DFT results

Within r2SCAN, CdZnFe4O8 [Pmmn] is found to have a largest single-site spin moment (m_max) of 4.100 Bohr magnetons.
La2TiFeO6 [#123] (pressurized to 5 GPa) was studied in rVV10 (remark: doubtful), where its largest single-site spin moment (m_max) equals 0.204 Bohr magnetons.
When LiNi0.5Mn1.5O4 (P4332) is measured, the ordered moment is 2.8 μB (for Mn, at 5 K, by neutron diffraction, on a powder). Within r2SCAN, Li2NiMn3O8 [R-3m] (remark: not the ground state) is found to have a largest single-site spin moment (m_max) of 2.573 Bohr magnetons.
K3NaCo2F8 [#164] was studied in r2SCAN, where its largest single-site spin moment (m_max) equals 2.690 Bohr magnetons.
Within LDA (VWN)+U, CdNiO2 [#166] (+1.2% biaxial strain parallel to (0001)) is found to have a largest single-site spin moment (m_max) of 1.757 Bohr magnetons.
Within TPSS, BaNi2PAs [P4mm] (spins alternating (100) planes) is found to have a largest single-site spin moment (m_max) of 0.000 Bohr magnetons.
Ba3IrCr2O9 [P63/mmc] was studied in r2SCAN, where its largest single-site spin moment (m_max) equals 2.600 Bohr magnetons.
Within LDA, a 2D sheet of CrCl3 (biaxial strain ε∥ = -1.5%) is found to have a largest single-site spin moment (m_max) of 2.666 Bohr magnetons.
VAl2F9 [Cmcm] was studied in PBE+U, where its largest single-site spin moment (m_max) equals 1.880 Bohr magnetons.
Within PBE, Ti3VO8 [#71] (-1% uniaxial strain parallel to [010]) is found to have a largest single-site spin moment (m_max) of 0.881 Bohr magnetons, a ΔE vs. the undeformed cell of 1.383 meV atom⁻¹ and a uniaxial normal stress (compression negative) of -3.900 GPa.
manganite (HMnO2) (+2.25% [100]/[010] shear strain) was studied in mBJ, where its largest single-site spin moment (m_max) equals 3.594 Bohr magnetons.
Experimentally, unstrained FePb2TaO6 (alloy, R3m) has an ordered moment of 3.08 μB (for Fe, 10 K, neutron powder diffraction). Within LAK, FePb2TaO6 [Fm-3m] (-3% uniaxial strain along [001]) (remark: not the ground state) is found to have a largest single-site spin moment (m_max) of 4.183 Bohr magnetons.
MnNiCl4 [Cmmm] was studied in PW91, where its largest single-site spin moment (m_max) equals 4.189 Bohr magnetons.
Li3Fe3PdO8 [#166] was studied in r2SCAN, where its largest single-site spin moment (m_max) equals 4.113 Bohr magnetons.
Within PBE, MnZn4S5 [P3m1] (+3% shear strain between [0001] and [1-100]) is found to have a largest single-site spin moment (m_max) of 4.198 Bohr magnetons, a ΔE vs. the undeformed cell of 1.343 meV atom⁻¹ and a stress in shear of 0.700 GPa.
When Sr2CuTeO6 (I4/m) is measured, the ordered moment is 0.69 μB (tetragonal double perovskite, powder, for Cu, 1.5 K, neutron diffraction). Within PBE, double perovskite Sr2CuTeO6 is found to have a largest single-site spin moment (m_max) of 0.586 Bohr magnetons.
Within PBE+U, Eu5AgSn3 [#193] is found to have a largest single-site spin moment (m_max) of 6.770 Bohr magnetons.
Within r2SCAN, BiMnSnO5 [#12] is found to have a largest single-site spin moment (m_max) of 1.720 Bohr magnetons.
Experimentally, LaFeO3 (orthorhombic perovskite, Pnma) has an ordered moment of 4.6 μB (for Fe). LaFeO3 [#156] was studied in PBE, where its largest single-site spin moment (m_max) equals 4.089 Bohr magnetons.
Mn2Zn2OF6 [Fd-3m] was studied in PBE+U, where its largest single-site spin moment (m_max) equals 4.650 Bohr magnetons.
CdMnSe2 [#6] (under biaxial strain of +3% in the (100) plane, other dimensions fixed) was studied in PBE0, where its largest single-site spin moment (m_max) equals 4.515 Bohr magnetons.
Within PBE, SrFe4Sb12 [#204] is found to have a largest single-site spin moment (m_max) of 0.600 Bohr magnetons.
Experiment gives unstrained FeOF (tetragonal, P42/mnm) an ordered moment of 4.8 μB (for Fe, neutron diffraction). Within PBEsol, FeOF [#31] (under biaxial strain of -3.6% in the (001) plane, other dimensions fixed) is found to have a largest single-site spin moment (m_max) of 3.354 Bohr magnetons and a mean biaxial stress (tension positive) of -11.72 GPa.
PbRuO3 [#221] was studied in HSE06, where its largest single-site spin moment (m_max) equals 1.113 Bohr magnetons.